[r²SCAN] HfO2 (Pca21), C on O's site next to N on O's site: lowest energy found relative to the nearest pair (charge -3, 3.8 Å apart) = -0.09 eV
[r²SCAN+U] perovskite Mn2CrSbO6: volume = 10.6 Å³/atom; vs experimental value: volume = 10.63 Å³/atom (300 K, diffraction)
[r²SCAN] alpha-IrSn4(0001) surface, outermost layer Sn, subsurface Ir and, on the other side, outermost layer 2 Sn, subsurface Sn: mean surface energy = 0.98 J/m², mean tensile surface stress averaged over directions = 0.7 N/m
[r²SCAN] UCo (I213), (110) surface, ending in U over UCo: tensile surface stress averaged over directions = 2.9 N/m